Computed values

tetragonal Sr2ZnN2 in I4/mmm, no. 139 was studied in DFT-r2SCAN, where its bulk modulus equals 73 GPa.
Within r2SCAN+rVV10, triclinic C10H18O4Pb in P-1, no. 2 is found to have an energy above hull of 60 meV/atom, a cohesive energy of 4.48 eV/atom, a density of 2.35 g/cm³ and a formation energy with spin-orbit coupling of -0.419 eV/atom.
Within DFT-r2SCAN, orthorhombic YNi5Si2 in Immm, no. 71 is found to have a theoretical band gap of 0.00 eV.
Within r2SCAN+U, orthorhombic Np2PuO6 in Immm, no. 71 is found to have a sizes of spin moments (with spin-orbit coupling, Np) of 2.54 μB and a sizes of spin moments (with spin-orbit coupling, Pu) of 3.50 μB.
Within r2SCAN shifted to the HSE06 gap + spin-orbit coupling, tetragonal Pb5Ga3F19 in I4cm, no. 108 is found to have a refractive index at 589 nm (across c) of 1.73 and a refractive index at 589 nm (along c) of 1.71.
Within DFT-HSE06, monoclinic Na2Rh3O6 in C2/m, no. 12 is found to have a theoretical least direct gap of 0.38 eV.
Within DFT-r2SCAN, trigonal NaPuBe2H8 in P-3, no. 147 is found to have a mean Bader basin volume (Na) of 10.4 Å³, a mean Bader basin volume (Pu) of 19.4 Å³, a mean Bader basin volume (Be) of 2.1 Å³ and a mean Bader basin volume (H) of 11.3 Å³.
MoIr3 in Pmmn was studied in DFT-r2SCAN, where its mean Bader basin volume (Mo) equals 11.6 Å³ and its mean Bader basin volume (Ir) equals 15.4 Å³.
rock-salt CsBr in Fm-3m was studied in r2SCAN+rVV10 shifted to the HSE06 gap, where its onset of direct absorption at 10 per μm equals 6.11 eV, its direct absorption at 589 nm equals 0.00 per μm and its efficiency of an ideal solar cell 0.5 μm thick by direct absorption equals 0.0 %.
tetragonal Sr2Ir3ZnSi4 in P-4m2, no. 115 was studied in DFT-r2SCAN, where its unscreened plasma energy of free electrons equals 4.29 eV, its least unscreened plasma energy over polarisations equals 2.84 eV, its lowest plasmon equals 16.30 eV, its plasmonic quality −ε1/ε2 at 633 nm equals 0.97, its sunlight absorbed by an opaque piece equals 35 % and its daylight through a 10 nm film equals 40 %.
Sc3Mg3PdGe2 in P-62m was studied in DFT-r2SCAN, where its colour CIELAB (L*) equals 76, its colour CIELAB (a*) equals -2, its colour CIELAB (b*) equals -4 and its colour CIELAB (C*) equals 4.
trigonal SrPtSeO6 in P312, no. 149 was studied in DFT-r2SCAN, where its volume equals 13.3 Å³ per atom.
FrYCuS3 in Cmcm was studied in DFT-HSE06, where its sizes of the largest moments within atomic spheres (Cu) equals 0.47 μB and its sizes of the largest moments within atomic spheres (S) equals 0.15 μB.
Within DFT-r2SCAN, monoclinic TaSb2 (tantalum diantimonide) in C2/m, no. 12 is found to have an elastic constant (C44) of 105 GPa, an elastic constant (C55) of 76.7 GPa, an elastic constant (C66) of 69.1 GPa, an elastic constant (C15) of 5.5 GPa, an elastic constant (C25) of 14.6 GPa and an elastic constant (C35) of -10.4 GPa.
Within DFT-r2SCAN, tetragonal CaLa2MgIr in P4/mmm, no. 123 is found to have a states at the Fermi level per eV per atom of its element (Ca 3d) of 0.43, a states at the Fermi level per eV per atom of its element (La 5d) of 0.70, a states at the Fermi level per eV per atom of its element (La 4f) of 0.062 and a states at the Fermi level per eV per atom of its element (Ir 5d) of 0.13.
Within DFT-r2SCAN, orthorhombic LaAgAu in Immm, no. 71 is found to have a mean Bader basin volume (La) of 22.6 Å³, a mean Bader basin volume (Ag) of 23.3 Å³ and a mean Bader basin volume (Au) of 27.5 Å³.
Sr2Au7Ga2 in C2/m was studied in DFT-r2SCAN, where its resistivity times mean free path along worst axis equals 32.1 ×10⁻¹⁶ Ω m².
As measured, PbZnP2O7 (P21/c) has a volume of 12.38 Å³/atom (diffraction). monoclinic PbZnP2O7 in P21/c, no. 14 was studied in DFT-r2SCAN, where its volume equals 12.9 Å³ per atom.
Within r2SCAN + spin-orbit coupling, cubic Ti2VMo in F-43m, no. 216 is found to have an orbital moments (spins along a, V) of -0.024 μB and an orbital moments (spins along a, Mo) of -0.004 μB.
Sc2HfRu3Si3 in Amm2 was studied in DFT-r2SCAN, where its log moment slope with log volume equals 4.81 and its hydrostatic bulk modulus equals 179 GPa.
Within DFT-r2SCAN, orthorhombic BaMgAl in Pnma, no. 62 is found to have a volume of 31.3 Å³ per atom.
tetragonal Ti2Fe2Co2InGa in P-4m2, no. 115 was studied in DFT-r2SCAN, where its mean interband ε2 from 800 to 2500 nm equals 39.
orthorhombic SrPdIn4 in Cmcm, no. 63 was studied in DFT-r2SCAN, where its nearest neighbours (Pd–In) equals 2.67 Å, its nearest neighbours (In–In) equals 2.99 Å and its nearest neighbours (Sr–In) equals 3.32 Å.
tetragonal Ag2InBSe4 in I-4, no. 82 was studied in DFT-r2SCAN, where its mean Bader basin volume (Ag) equals 23.2 Å³, its mean Bader basin volume (In) equals 20.9 Å³, its mean Bader basin volume (B) equals 7.0 Å³ and its mean Bader basin volume (Se) equals 28.4 Å³.
Within r2SCAN+rVV10, monoclinic RbTlPSe4 in P21/m, no. 11 is found to have a plasma frequency of 2.67 eV, a rms Fermi velocity of 3.59 ×10⁵ m/s, a resistivity times mean free path of 37.5 ×10⁻¹⁶ Ω m², a lowest plasma frequency of 0.40 eV, a highest plasma frequency of 4.55 eV and a resistivity times mean free path along best axis of 14.4 ×10⁻¹⁶ Ω m².
Within r2SCAN+U, alluaudite Na2MnFe2(PO4)3 is found to have a theoretical least direct gap of 0.52 eV.
hexagonal HfZrPd4In2 in P-6m2, no. 187 was studied in DFT-r2SCAN, where its unscreened plasma energy of free electrons equals 4.61 eV, its least unscreened plasma energy over polarisations equals 3.92 eV, its lowest plasmon equals 12.42 eV, its sunlight absorbed by an opaque piece equals 48 %, its daylight through a 10 nm film equals 28 % and its width of hyperbolic range equals 0.00 eV.
Zn3(PO4)2 in P21/c was studied in r2SCAN shifted to the HSE06 gap, where its onset of direct absorption at 1 per μm equals 6.31 eV, its theoretical onset above band gap equals 1.17 eV, its onset of direct absorption at 10 per μm equals 7.27 eV, its direct absorption at 589 nm equals 0.00 per μm and its efficiency of an ideal solar cell 0.5 μm thick by direct absorption equals 0.0 %.
trigonal Ti4Sn2CN in P-3m1, no. 164 was studied in DFT-r2SCAN, where its elastic constant (C11) equals 250 GPa, its elastic constant (C12) equals 82.6 GPa, its elastic constant (C13) equals 85.2 GPa, its elastic constant (C33) equals 283 GPa, its elastic constant (C44) equals 96.4 GPa and its elastic constant (C14) equals 0.8 GPa.
monoclinic Sr2InBiAs in P21/m, no. 11 was studied in r2SCAN+rVV10, where its states at the Fermi level equals 0.19 per eV per atom.
Within DFT-r2SCAN, tetragonal Sr2Au4ZnGa3 in P-4m2, no. 115 is found to have a bulk modulus of 78 GPa.
Within r2SCAN+rVV10, tetragonal Fr4OsO4 in I4/m, no. 87 is found to have a mean Bader basin volume (Fr) of 36.5 Å³, a mean Bader basin volume (Os) of 21.9 Å³ and a mean Bader basin volume (O) of 15.4 Å³.